DFT results

* γ′-trinickel aluminide (Pm-3m, No. 221), +2% strain along the [001] axis, no transverse cell relaxation: HSE06 hybrid DFT net magnetic moment μ 0.3 μB/atom [observed: unstrained Ni3Al (Pm-3m): saturation moment per atom 0.0563 μB (magnetization measurement)]
* trigonal Mg<sub>3</sub>Pd<sub>4</sub>Zn<sub>2</sub> (P-3m1, No. 164): BEEF-vdW V/N 16 A^3/atom
* RuSe2 (P42/mnm): MACE-MPA-0 (machine-learned potential) heat of formation -0.2 eV/atom [observed: RuSe2 (Pa-3): formation enthalpy -0.56 eV per atom (at 298 K, from decomposition pressures)]
* TaSn3S4Se4 (P3m1): HSE06+D3(BJ) heat of formation -0.4 eV/atom
* cubic CsLiSO<sub>4</sub> (cesium lithium sulfate) (F-43m, No. 216): r2SCAN+D4 (remark: doubtful) reciprocal of the direction-averaged inverse hole effective mass 2.838 mₑ
* tetragonal TiSiC<sub>2</sub> (P-4m2, No. 115), 1.5 GPa: HSE06 hybrid DFT calculated energy band gap 1.5 eV
* tetragonal Fr<sub>2</sub>CaH<sub>4</sub> (I4/mmm, No. 139): GGA-PBEsol (remark: without LO-TO splitting) maximum zone-center phonon frequency (no LO-TO splitting) 1028 cm⁻¹
* orthorhombic AgAuSn<sub>8</sub> (C222, No. 21): r2SCAN+SOC V/N 26 A^3/atom
* trigonal LaInSi<sub>2</sub> (P-3m1, No. 164), under biaxial strain of -1.5% in the (11-20) plane: PET-OMAD-S (machine-learned potential) E<sub>strained</sub> − E<sub>unstrained</sub> 2.905 meV/atom, average in-plane stress (σ<sub>xx</sub> + σ<sub>yy</sub>)/2 (tensile > 0) -1.379 GPa
* tetragonal Mg<sub>2</sub>SnGeP<sub>4</sub> (I-4, No. 82): r2SCAN meta-GGA speed of sound (longitudinal, polycrystalline) 5.867 km s⁻¹, polycrystalline transverse sound velocity 3.178 km s⁻¹, elastic-constant Debye temperature T<sub>D</sub> 368.8 K
* rhombohedral VNbMoP<sub>3</sub> (R3, No. 146), under biaxial strain of +0.8% in the (0001) plane: r2SCAN+D3(BJ)-ATM calculated energy band gap 0.0 eV
* orthorhombic Sr<sub>2</sub>CdAsSb (Cmc2<sub>1</sub>, No. 36), under biaxial strain of +1% in the (010) plane: r2SCAN meta-GGA E<sub>strained</sub> − E<sub>unstrained</sub> 1.591 meV/atom, average in-plane stress (σ<sub>xx</sub> + σ<sub>yy</sub>)/2 (tensile > 0) 0.798 GPa
* cubic ordered ZnS<sub>0.25</sub>Se<sub>0.75</sub> (P-43m, No. 215), 6 GPa: AM05 V/N 21 A^3/atom
* tetragonal CsAgZnTe<sub>2</sub> (I-4m2, No. 119): GGA-PBEsol V/N 30 A^3/atom
* triclinic Mn<sub>3</sub>HgTe<sub>4</sub> (P1, No. 1): PBEsol+DMFT calculated energy band gap 0.9 eV
* cubic NaLuRuH<sub>6</sub> (F-43m, No. 216): GGA-PBEsol lowest zone-center optical phonon frequency (negative if imaginary) 142.9 cm⁻¹, mean electronic dielectric constant ε<sub>∞</sub> 5.623, directionally averaged long-wavelength refractive index 2.371, birefringence (n<sub>e</sub> − n<sub>o</sub>) 0.000
* cubic Mg<sub>2</sub>Si (magnesium silicide) (Fm-3m, No. 225), 1.5 GPa: SG4 V/N 20 A^3/atom [observed: Mg2Si (Fm-3m) at ambient pressure: volume 21.34 Å³/atom (diffraction)]
* orthorhombic Ca<sub>2</sub>ThTe<sub>3</sub>S (Amm2, No. 38): SevenNet-0 (machine-learned potential) B<sub>0</sub> 26 GPa
* monoclinic In<sub>2</sub>PbBr<sub>2</sub>I<sub>2</sub> (C2/m, No. 12): HSE06 hybrid DFT calculated direct band gap 2.250 eV
* Mo2RhS2Se4 (P3m1): r2SCAN meta-GGA (remark: doubtful: it includes the strain energy of another functional's geometry) heat of formation -0.5 eV/atom
* KIBr2 (R-3m): GGA-PBEsol heat of formation -1.1 eV/atom
* tetragonal Y<sub>2</sub>SiS (I4<sub>1</sub>/amd, No. 141): MACE-MPA-0 (machine-learned potential) stiffness matrix element C44 28.22 GPa, Poisson's ratio from the Hill-averaged bulk and shear moduli 0.249, speed of sound (longitudinal, polycrystalline) 5.736 km s⁻¹, polycrystalline transverse sound velocity 3.315 km s⁻¹, elastic-constant Debye temperature T<sub>D</sub> 383.7 K
* tetragonal Cd<sub>4</sub>Zn<sub>2</sub>Al (I4/mmm, No. 139), lattice parameters set to Au<sub>4</sub>Zn<sub>2</sub>Al values: vdW-DF-cx (remark: doubtful: it relaxed to a cell whose proportions differ from the given one's by over 8%) calculated energy band gap 0.0 eV
* PtMn (P4/mmm), +0.75% biaxial strain in the (110) plane: GGA-PBEsol DOS within ~0.4 eV of E<sub>F</sub> 0.628 states/eV per atom, maximum zone-centre vibrational frequency of the computational cell 230.9 cm⁻¹, maximum local spin moment 3.517 μ_B, E<sub>strained</sub> − E<sub>unstrained</sub> 1.417 meV/atom, average in-plane stress (σ<sub>xx</sub> + σ<sub>yy</sub>)/2 (tensile > 0) 2.208 GPa [observed: unstrained PtMn (P4/mmm): ordered moment 4.3 μB (for Mn, atomically ordered)]